crystal	symmetry	system	theory	remark	result	expt.
Al4P3Sb	R3m	-	DFT-r2SCAN	without LO-TO splitting	top optical phonon 458 cm-1	-
Al1 Pt1 Ti1	P6₃/mmc, hexagonal	-	SevenNet-0 (machine-learned potential)	-	lowest optical phonon at the zone centre (negative if imaginary) 40.91 cm⁻¹	-
Li2 Mg1 Se3 Sn1 Te1	Cm, monoclinic	-	DFT-r2SCAN	doubtful: two programs disagree under PBEsol	hole mass (harmonic mean over directions) 0.993 m_e	-
rutile NbO2	P42/mnm	on the lattice of MoO2	DFT-HSE06	-	density of states within about 0.2 eV of the Fermi level 0.493 states/eV per atom	-
Sc3NiCu2	Cmmm	+3% biaxial strain in the (001) plane	DFT-r2SCAN	-	lowest optical phonon at the zone centre (negative if imaginary) 32.42 cm⁻¹	-
rhodium(III) fluoride	R3̄c, rhombohedral	-	DFT-PBEsol	doubtful	mean electronic relative permittivity 8.399; long-wavelength refractive index (mean over directions) 2.898	-
Ag2 Ca1 Ni2 Si4 Sr1	C222, orthorhombic	-	mBEEF	-	density of states within about 0.4 eV of the Fermi level 0.505 states/eV per atom	-
InGa2SbAs2	Cm	-	DFT-HSE06	-	calculated band gap 0.6 eV	-
ordered Ba₀.₅Ca₀.₅	Pm3̄m, cubic	-	SCAN	-	volume 55 Å³/atom	-
Pt2Si	I4/mmm	+1% uniaxial strain along [001]	AM05	-	volume 15 Å³/atom	unstrained Pt2Si (I4/mmm): volume = 15.49 Å³/atom (diffraction)
Ba3Sc4O9	R-3	+4.5% biaxial strain in the (11-20) plane, other dimensions held	DD-r2SCANH	-	calculated band gap 5.6 eV	-
LiTaO2	P63/mmc	-	HISS	-	calculated band gap 3.0 eV	-
Br1 Fr6 I1 Se2	P6̄m2, hexagonal	+2% biaxial strain in the (0001) plane	TASK	-	calculated band gap 3.6 eV	-
Hg3Zn2Se5	Imm2	-	Stillinger-Weber (force field)	-	shear modulus (Hill average) 21.52 GPa; Young's modulus (Hill average) 57.31 GPa; Poisson's ratio (Hill average) 0.332; longitudinal speed of sound in a polycrystal 3.435 km/s; transverse speed of sound in a polycrystal 1.724 km/s; elastic Debye temperature 194.7 K	-
BaMoAsO6	P312	-	DFT-r2SCAN	without LO-TO splitting	top optical phonon 737 cm-1	-
Si2 Sn1	Imma, orthorhombic	-	GFN1-xTB (tight binding)	-	volume 25 Å³/atom	-
As2 In5 P2 Sb1	R3m, rhombohedral	-	DFT-r2SCAN	-	lowest optical phonon at the zone centre (negative if imaginary) 29.64 cm⁻¹	-
B3 Ga1 Ti2	Imm2, orthorhombic	-	MS0	doubtful: it includes the strain energy of another functional's geometry	energy of formation -0.5 eV/atom	-
Li1 Na2 Nb1 S4	P4̄2m, tetragonal	-	DFT-r2SCAN	-	mean electron mass 1.90 m_e	-
Ca1 Na1 P1	P4/nmm, tetragonal	-	DFT-r2SCAN	-	density 2.268 g/cm³; mean distance to the nearest neighbour 2.905 Å; lattice constant a 4.245 Å; lattice constant c 7.642 Å; mean distance from the Na site to its 12 nearest neighbours 3.129 Å	-
Mo2 S2 Se1 Te1	Cm, monoclinic	+2% biaxial strain in the (100) plane	r2SCAN+D3(BJ)	without LO-TO splitting	top optical phonon 422 cm-1	-
Ga1 In3 S2 Se2	R3m, rhombohedral	+1% biaxial strain in the (0001) plane	r2SCAN+D3(BJ)	-	volume 27 Å³/atom	-
Br5 In1 K2	C2, monoclinic	-	DFT-HSE06	-	lattice constant a 14.19 Å; lattice constant b 6.738 Å; lattice constant c 8.457 Å; density 2.947 g/cm³; mean distance to the nearest neighbour 2.796 Å; β of the conventional cell 124.4 °	-
Ir1 Pt10 Rh1	C2/m, monoclinic	-	DFT-r2SCAN	-	volume 15 Å³/atom	-